## Mo1 Ni1 Rh2 (Pmmn, orthorhombic)
r²SCAN results
imaginary part of the interband dielectric function at 3 eV: 33
imaginary part of the interband dielectric function at 5 eV: 8.9

## ordered BaCu3Ga0.5Al0.5 (R-3m, rhombohedral)
r²SCAN results
electronic density of states at the Fermi level N(E_F): 0.46 per eV per atom

## As2 Au1 Ba1 Pt1 (P4/nmm, tetragonal)
r²SCAN results
ħω_p: 3.87 eV
rms band velocity at the Fermi level: 7.00 ×10⁵ m/s
ρ·λ: 24.1 ×10⁻¹⁶ Ω m²
ħω_p,min: 2.66 eV
plasma frequency along the direction where it is highest: 4.35 eV
ρ × λ (best axis): 19.3 ×10⁻¹⁶ Ω m²

## C4H6N10 (P2_1/c, monoclinic)
r2SCAN+rVV10 results
volume: 9 Å^3/atom
experimental value: volume = 9.22 Å³/atom (193 K, diffraction)

## Au1 Ir1 Rh2 (P4/mmm, tetragonal)
r²SCAN results
minimum rhodium–iridium bond distance d_min: 2.66 Å
distance between nearest gold atoms: 2.75 Å

## CoIrAl2 (P4/mmm)
r²SCAN results
electronic density of states at the Fermi level N(E_F): 0.16 per eV per atom

## Fr1 O18 P6 V1 Zn1 (P1, triclinic)
r2SCAN+U results
magnetic moment at the V site: 1.57 μ_B

## Ac1 Bi1 O8 Pa2 (Pmmm, orthorhombic)
HSE results
computed smallest valence-to-conduction band separation at the same k-point: 3.38 eV
computed E_gap with SO coupling: 3.13 eV
computed min. direct gap (incl. SOC): 3.31 eV

## Sr2Pd5As2 (P4/mmm)
r²SCAN results
average Sr Bader charge: 1.40 e
average Pd Bader charge: -0.46 e
average As Bader charge: -0.26 e

## Ac1 Mn1 O6 Pt1 (P312, trigonal)
r²SCAN results
Curie transition temperature: 191 K
T_ord (mean field): 227 K
Weiss temperature θ_W: 227 K
magnon band width: 79 meV

## Na4LiV3O8 (C2/m)
r2SCAN+U shifted to the HSE06 gap results
index of refraction at 589 nm for light polarized perpendicular to the ab-plane: 1.98
refractive index at 589 nm in a direction 5° from the b axis: 2.30
RI at 589 nm (vibration direction 5° from a): 2.76

## Al1 Cu1 Mg14 O16 (P4/mmm, tetragonal)
r2SCAN shifted to the HSE06 gap results
RI at 589 nm (polarization ⊥ c): 1.72
index of refraction along c at a wavelength of 589 nm: 1.73

## Al1 As1 In2 Se3 (Cm, monoclinic)
r2SCAN+rVV10 results
elastic modulus c11: 71.5 GPa
elastic modulus c12: 10.4 GPa
elastic modulus c13: 19.0 GPa
elastic modulus c22: 85.8 GPa
elastic modulus c23: 27.9 GPa
elastic modulus c33: 74.0 GPa

## HfZrNiP (P21/m)
r²SCAN results
ħω_p: 3.27 eV
rms band velocity at the Fermi level: 3.27 ×10⁵ m/s
ρ·λ: 16.5 ×10⁻¹⁶ Ω m²
ħω_p,min: 2.04 eV
plasma frequency along the direction where it is highest: 4.50 eV
ρ × λ (best axis): 9.62 ×10⁻¹⁶ Ω m²

## Cd1 Na2 P2 Rb2 (R-3m, rhombohedral)
r2SCAN+rVV10 results
Na NQCC (absolute value): 4.01 MHz
highest ν_NQR(Na): 2.01 MHz
principal component of the electric field gradient at the cadmium site: -32.9 ×10²¹ V/m²
(V_xx − V_yy)/V_zz at the Cd site: 0.00
principal component of the electric field gradient at the phosphorus site: 3.70 ×10²¹ V/m²
(V_xx − V_yy)/V_zz at the P site: 0.00

## C11H13CuNO6 (P2_1, monoclinic)
HSE results
computed smallest valence-to-conduction band separation at the same k-point: 3.66 eV

## Fe2 V1 W1 (P4/mmm, tetragonal)
r²SCAN results
elastic modulus c11: 289 GPa
elastic modulus c12: 109 GPa
elastic modulus c13: 135 GPa
elastic modulus c33: 282 GPa
elastic modulus c44: 101 GPa
elastic modulus c66: 84.8 GPa

## C12H21ClO3Sn2 (P-1, triclinic)
r2SCAN+rVV10 shifted to the HSE06 gap results
long-wavelength refractive index: 1.67
electronic dielectric constant: 2.79
589 nm refractive index: 1.69
long-wavelength birefringence: 0.044
birefringence value (Δn) at λ = 589 nm: 0.051
V-number: 42

## Ag5 Ga4 In2 (C2/m, monoclinic)
r²SCAN results
hyperbolic bandwidth: 0.00 eV
mean imaginary dielectric constant ε₂ due to interband transitions at wavelengths of 800 to 2500 nm: 69

## Cu1 In2 Sr1 (Cmcm, orthorhombic)
r²SCAN results
reflectance trough wavelength: 700 nm
dip reflectance: 52 %

## Ag2 Am1 Br8 (C2/m, monoclinic)
r2SCAN+rVV10 results
formation energy per atom: -0.7 eV atom⁻¹

## C11H9CuIN3O (P-1)
r2SCAN+rVV10 results
elastic modulus c11: 30.6 GPa
elastic modulus c12: 9.2 GPa
elastic modulus c13: 11.0 GPa
elastic modulus c22: 13.1 GPa
elastic modulus c23: 10.5 GPa
elastic modulus c33: 16.2 GPa

## RhCu4Au3 (I4/mmm)
r²SCAN results
elastic modulus c11: 237 GPa
elastic modulus c12: 119 GPa
elastic modulus c13: 161 GPa
elastic modulus c33: 178 GPa
elastic modulus c44: 85.1 GPa
elastic modulus c66: 50.7 GPa

## CaGaSn (P3m1)
r²SCAN results
optical absorption per unit volume of a small spherical particle in water between 400 and 700 nm: 14 μm²/μm³
optical absorption per unit volume of a small spherical particle in water between 700 and 1350 nm: 4.7 μm²/μm³